First-principles data

At the PBEsol level, rocksalt rubidium bromide [Fm-3m] (+2% isotropic strain within the (001) plane) shows a cell volume per atom of 42 Å³ per atom. In the lab, unstrained RbBr (Fm-3m) shows a volume of 40.65 Å³/atom (diffraction). According to PBEsol, ordered Mg<sub>0.5</sub>Zn<sub>0.5</sub>O [R3m] (-1.2% isotropic strain within the (0001) plane) has a cell volume per atom of 12 Å³ per atom. At the WC level, TaBi<sub>2</sub>SbO<sub>10</sub> [P4mm] (remark: doubtful: it relaxed to a cell whose proportions differ from the given one's by over 8%) shows a cell volume per atom of 22 Å³ per atom. According to LAK, NiCu<sub>2</sub>AuSn<sub>2</sub> [I4mm] has a cell volume per atom of 17 Å³ per atom. According to PET-OMat-S (machine-learned potential), magnesium germanium arsenide [R-3m] has a cell volume per atom of 20 Å³ per atom. According to LDA, ScGa2AlO6 [Cm] (+4.5% biaxial strain in the (001) plane) has a cell volume per atom of 11 Å³ per atom. According to PET-OMAD-S (machine-learned potential), CuCsClI [P4/mmm] has a cell volume per atom of 38 Å³ per atom. According to WC, manganese sulfide [R-3m] (+1.6% strain applied along the [0001] axis) has a cell volume per atom of 16 Å³ per atom. Measurements on unstrained MnS (F-43m) find a volume of 21.95 Å³/atom (diffraction). At the PBE level, MgCdZnO<sub>3</sub> [P3m1] shows a cell volume per atom of 11 Å³ per atom. At the SevenNet-l3i5 (machine-learned potential) level, BeCu<sub>4</sub>O<sub>6</sub> [R-3m] shows a cell volume per atom of 12 Å³ per atom. At the PBEsol level, InGa<sub>6</sub>AlN<sub>8</sub> [Cm] (+1.5% strain applied along the [100] axis) shows a cell volume per atom of 12 Å³ per atom. At the MACE-MPA-0 (machine-learned potential) level, RuFeNiAl [F-43m] (-0.8% strain applied along the [111] axis) shows a cell volume per atom of 13 Å³ per atom. According to GFN1-xTB (tight binding), GeSi3 [R3m] (+0.75% biaxial strain in the (0001) plane) has a cell volume per atom of 23 Å³ per atom. According to PBE, Pb<sub>2</sub>ZrHfO<sub>6</sub> [P4mm] has a cell volume per atom of 15 Å³ per atom. At the PBE level, CoFe<sub>3</sub> [P4/mmm] shows a cell volume per atom of 12 Å³ per atom. At the Stillinger-Weber (force field) level, Cd<sub>5</sub>HgTe<sub>6</sub> [P3m1] shows a cell volume per atom of 34 Å³ per atom. According to PET-OMat-S (machine-learned potential), RuWO<sub>5</sub> [Pmma] has a cell volume per atom of 12 Å³ per atom. According to PBEsol, RbCuTiN<sub>2</sub> [P-4m2] has a cell volume per atom of 16 Å³ per atom. According to PBE, Hf<sub>2</sub>TiNbN<sub>4</sub> [Imma] (Imma-type order, 62% pairs of dissimilar atoms) has a cell volume per atom of 11 Å³ per atom. At the PBEsol level, CrFeB<sub>4</sub> [P-6m2] shows a cell volume per atom of 8 Å³ per atom. According to PBEsol, α-rubidium telluride has a cell volume per atom of 45 Å³ per atom. At the PET-OMat-S (machine-learned potential) level, Fe2Mn3Ni3 [Pmmm] shows a cell volume per atom of 11 Å³ per atom. According to PBE, InBN2 [P3m1] has a cell volume per atom of 11 Å³ per atom. At the PBEsol level, NiAs-type CrTe [P63/mmc] shows a cell volume per atom of 21 Å³ per atom. Measurements on CrTe (P63/mmc) find a volume of 21.31 Å³/atom (diffraction). At the PBE level, V<sub>2</sub>SiN [P4/mmm] (remark: not the ground state) shows a cell volume per atom of 12 Å³ per atom. According to PBE, rutile ZnF2 [P42/mnm] (remark: doubtful) has a cell volume per atom of 12 Å³ per atom. As measured, ZnF2 (P42/mnm) has a volume of 11.56 Å³/atom (diffraction). At the EAM (force field) level, FeNi<sub>5</sub> [P-3m1] (under an applied pressure of 8 GPa) shows a cell volume per atom of 10 Å³ per atom. At the MACE-MPA-0 (machine-learned potential) level, RuNi<sub>3</sub>Ge<sub>2</sub>Si<sub>2</sub> [Pm] shows a cell volume per atom of 13 Å³ per atom. At the PBEsol level, PbZnSnSe<sub>4</sub> [I-4] (-2% strain applied along the [001] axis) shows a cell volume per atom of 30 Å³ per atom. According to SevenNet-l3i5 (machine-learned potential), SnO2 [P3221] has a cell volume per atom of 18 Å³ per atom. Experiment gives SnO2 (P42/mnm) a volume of 11.92 Å³/atom (diffraction). At the PET-OMAD-S (machine-learned potential) level, cadmium pyroborate [P-1] (+1.5% isotropic strain within the (010) plane) shows a cell volume per atom of 12 Å³ per atom. Experiment gives unstrained Cd2B2O5 (P-1) a volume of 11.68 Å³/atom (293 K, diffraction). According to PBEsol, tin nitride [I-43d] has a cell volume per atom of 15 Å³ per atom.